Simulation summary

We ran HSEsol on orthorhombic lanthanum scandate (+2% (001) biaxial strain, out-of-plane dimension fixed) and found that its theoretical band gap is 5.77 eV. In experiments on unstrained LaScO3 (Pnma), the band gap is 6.0 eV (onset of optical conductivity).
We ran PBEsol on tetragonal TaVS5 [I4mm] (pressure: 4 GPa) and found that its density of states within about 0.2 eV of the Fermi level is 0.522 states/eV per atom.
We ran PBE on orthorhombic W3MoSi8 [Cmmm] (+1% (100) biaxial strain, out-of-plane dimension fixed) and found that its energy relative to the unstrained cell is 4.685 meV/atom and its mean in-plane stress, positive in tension is 5.475 GPa.
When CsCl-type PdAl ((110) in-plane biaxial strain of -0.5%) is calculated with MACE-MPA-0 (machine-learned potential), the volume is 14.3 Å³ per atom.
We ran GFN1-xTB (tight binding) on tetragonal ZrSi6C7 [I-4m2] and found that its volume is 12.0 Å³ per atom.
When Cs3ErBr6 [Fm-3m] is calculated with PBEsol, the volume is 44.7 Å³ per atom.
We ran PET-OMAD-S (machine-learned potential) on tetragonal Al2PAs [P-4m2] (with the lattice vectors of Ga2PAs) (remark: without LO-TO splitting) and found that its highest zone-center phonon is 442 cm⁻¹.
We ran PBE+D3(BJ) on trigonal MgZn3S2Se2 [P3m1] (pressure: 8 GPa) and found that its electron effective mass is 0.18 electron masses.
We ran PBEsol on Ge3Si3N8 [Pm] (+1.6% biaxial strain in the (010) plane) and found that its lattice constant a is 7.947 Å, its lattice constant b is 2.977 Å, its lattice constant c is 7.973 Å, its density is 4.206 g/cm³, its mean distance to the nearest neighbour is 1.784 Å and its shortest distance from Ge to its first shell of neighbours is 1.808 Å.
We ran PBEsol on cubic Sn3Sb2 [Pn-3m] (with the lattice vectors of Zn3Sb2) and found that its mean distance to the nearest neighbour is 2.706 Å and its mean distance from the Sn site to its 4 nearest neighbours is 2.706 Å.
When PdAu2In3 [Cmmm] (-1% biaxial strain in the (100) plane) is calculated with r2SCAN, the lattice constant a is 9.611 Å, the lattice constant b is 14.34 Å, the lattice constant c is 3.752 Å, the density is 10.85 g/cm³, the mean distance to the nearest neighbour is 2.755 Å and the shortest distance from In to its first shell of neighbours is 2.694 Å.
When rhombohedral AsGaSe2Te [R3m] is calculated with PBEsol+D3(BJ), the density of states within about 0.2 eV of the Fermi level is 0.219 states/eV per atom.
When Co [Fm-3m] is calculated with WC, the elastic constant C11 is 323.7 GPa, the elastic constant C12 is 207.6 GPa, the elastic constant C44 is 167.5 GPa, the Poisson's ratio (Hill average) is 0.306, the longitudinal speed of sound in a polycrystal is 6.488 km/s and the transverse speed of sound in a polycrystal is 3.429 km/s. Experimentally, it has a C11 of 225 GPa (298 K), a C12 of 160 GPa (298 K), a C44 of 92 GPa (298 K) and a Poisson's ratio of 0.337 (β (fcc), 298 K). Experimentally, Co (P63/mmc) has a longitudinal speed of sound of 5.73 km/s (298 K) and a transverse speed of sound of 3.04 km/s (polycrystal).
When ZnTe [F-43m] (+1.5% biaxial strain in the (001) plane) is calculated with bond-order (force field), the energy relative to the unstrained cell is 2.405 meV/atom and the mean in-plane stress, positive in tension is 0.904 GPa.
When cubic Mo2Co [Fm-3m] is calculated with PBEsol (remark: not the ground state; doubtful), the largest spin moment on one atom is 0.003 μB.
When rhombohedral Ga2PAs [R3m] (with the lattice vectors of In2PAs) is calculated with PBEsol, the bulk modulus is 20 GPa.